Computed values

NiAl4 (I4/mmm)
functional: r2SCAN
E_f: -0.27 eV/atom

Ca2NI (P6_3/mmc), at 1.5 GPa
functional: HSE06
calculated band-gap energy: 3.40 eV

LaCuSn (P6_3mc), on the lattice of LaAuSn
functional: PBEsol
remark: without LO-TO splitting
ω_max(Γ): 143 cm⁻¹

K2AgRhF6 (Fm-3m)
functional: r2SCAN
volume per atom: 15.9 Å3/atom

Co2AlSi2 (P-3m1), +3% biaxial strain in the (0001) plane, other dimensions held
functional: HSE06
remark: without LO-TO splitting
ω_max(Γ): 423 cm⁻¹

In4NP3 (R3m), +3% biaxial strain in the (0001) plane
functional: r2SCAN
perpendicular strain ε⊥ along the (0001) normal: -1.733 %

tungsten diarsenide (C2/m)
functional: r2SCAN
remark: without LO-TO splitting
ω_max(Γ): 292 cm⁻¹

Ir3In (Pm-3m)
functional: PET-MAD-S 1.6 (machine-learned potential)
K0: 231 GPa

In3NAsSb (P3m1), -0.5% uniaxial strain along [1-100]
functional: HSE06
calculated band-gap energy: 0.00 eV

LaFe2Ge2 (I4/mmm), -0.8% uniaxial strain along [100]
functional: HSE06
lowest zone-center optical phonon frequency (negative if imaginary): 103.7 cm⁻¹

SrMgZn2Al2 (P-3m1)
functional: WC
E_f: -0.20 eV/atom

Ti2WNi (Fm-3m), +0.5% uniaxial strain along [001]
functional: MACE-MPA-0 (machine-learned potential)
volume per atom: 14.7 Å3/atom

lithium indium disulfide (P3m1)
functional: HSE06
calculated direct gap Eg,dir: 3.532 eV
hole eff. mass (directional harmonic avg.): 0.627 m0
expt.: LiInS2 (Pna21): band gap 3.59 eV (298 K)

Ir2TiAl4 (R-3m), on the lattice of Ir2CuAl4
functional: r2SCAN
average nearest-neighbor distance: 2.487 angstrom
avg. NN distance at the Ti site (14 neighbors): 2.773 angstrom

Sr2CaSnTe3Se (Pm)
functional: PBEsol
longitudinal wave velocity of the polycrystalline aggregate: 3.747 km s⁻¹
aggregate shear-wave velocity VS: 2.141 km s⁻¹
θD^el: 222.2 K

CaCo2Si2 (I4/mmm)
functional: HSE06
volume per atom: 14.6 Å3/atom

1T-palladium diselenide (P-3m1)
functional: SCAN+rVV10
calculated band-gap energy: 0.00 eV
expt.: PdSe2 (layered pentagonal, Pbca): band gap 0.5 eV (optical transmission and reflection)

TiAuIn2 (P4/mmm)
functional: r2SCAN+SOC
volume per atom: 19.0 Å3/atom

Ti2PdCoZn2In2 (P-4m2)
functional: HSE06
E_f: -0.20 eV/atom

SrPbF6 (R-3), on the lattice of SrSnF6
functional: HSE06
remark: without LO-TO splitting
ω_max(Γ): 573 cm⁻¹

Sn2OBr2 (C2/m)
functional: r2SCAN+rVV10
mass density: 4.664 g/cm³
average nearest-neighbor distance: 2.373 angstrom
lattice constant a: 10.71 angstrom
cell length b: 9.532 angstrom
lattice parameter c: 6.200 angstrom
β (conventional cell): 111.5 deg

BaCd5 (P6/mmm)
functional: PBEsol
(ρλ)_c: 13.13 10⁻¹⁶ Ω m²
isotropic Poisson ratio (VRH): 0.295
longitudinal wave velocity of the polycrystalline aggregate: 3.181 km s⁻¹
aggregate shear-wave velocity VS: 1.714 km s⁻¹
θD^el: 194.0 K

CaZn4Te5 (I-4m2)
functional: PBEsol
remark: without LO-TO splitting
ω_max(Γ): 244 cm⁻¹

Co2NbSi2 (Fmmm)
functional: PET-OMat-S (machine-learned potential)
largest normal-mode wavenumber at the simulation cell's Brillouin-zone center: 528.9 cm⁻¹